DFT results

Task: estimate the GLLB-SC result for rhombohedral ScAl5N6 in R3, #146.
Answer: hole mass (harmonic mean over directions) 0.870 m_e

Task: estimate the DFT (PBE) result for tetragonal Pb2ZrNbO6 in P4/mmm, #123.
Answer: density of states within about 0.2 eV of the Fermi level 0.362 states/eV per atom

Task: estimate the PET-OMat-S (machine-learned potential) result for Ni3Cu3Si2 in R-3m.
Answer: elastic constant C11 277.6 GPa, elastic constant C12 144.7 GPa, elastic constant C13 111.4 GPa, elastic constant C33 282.0 GPa and elastic constant C44 29.41 GPa

Q: What does DFT-LDA give for TaMo3N2 in C2/m?
A: The density is 11.56 g/cm³, the mean distance to the nearest neighbour is 2.084 Å, the lattice constant a is 9.034 Å, the lattice constant b is 4.222 Å, the lattice constant c is 8.486 Å and the β of the conventional cell is 118.1 °.

Measurements on unstrained NiF2 (P42/mnm) find a volume of 11.12 Å³/atom (diffraction).
Task: estimate the PET-OMat-S (machine-learned potential) result for rutile nickelous fluoride ((001) plane strained biaxially by -1.6%).
Answer: volume 11.3 Å³ per atom

Q: What does DFT (PBE) give for orthorhombic ordered InP0.25As0.75 in Pmm2, #25 ((001) plane strained biaxially by +2.4%)?
A: The volume is 29.4 Å³ per atom.

Task: estimate the DFT (PBEsol) result for rhombohedral Sc2Ni2SnS in R3m, #160 ((0001) biaxial strain, ε∥ = +2%, ε⊥ = 0).
Answer: energy relative to the unstrained cell 9.405 meV/atom and mean in-plane stress, positive in tension 4.448 GPa

Q: What does DFT (PBEsol) give for orthorhombic NaSi2N3 in Cmc2_1, #36 (remark: without LO-TO splitting)?
A: The highest zone-center phonon is 1101 cm⁻¹.

Task: estimate the WC result for Ga3AlP4 in Amm2 (+1.5% biaxial strain in the (001) plane).
Answer: calculated smallest direct gap 1.326 eV

Task: estimate the DFT (PBE) result for Ge2Sc2S2Te3 in Cm.
Answer: electron effective mass 0.59 electron masses

Task: estimate the r2SCAN meta-GGA result for orthorhombic ordered InTe0.5S0.5 in Fmmm, #69 (remark: doubtful: the gap is so narrow that the bands may be inverted).
Answer: hole mass (harmonic mean over directions) 0.331 m_e

As measured, unstrained BaZrO3 (cubic perovskite, Pm-3m) has a smallest direct gap of 4.86 eV (UV-visible transmittance).
Task: estimate the PBE0@PBE result for cubic BaZrO3 in Pm-3m (+2.4% uniaxial strain along [001], other dimensions held).
Answer: calculated smallest direct gap 5.919 eV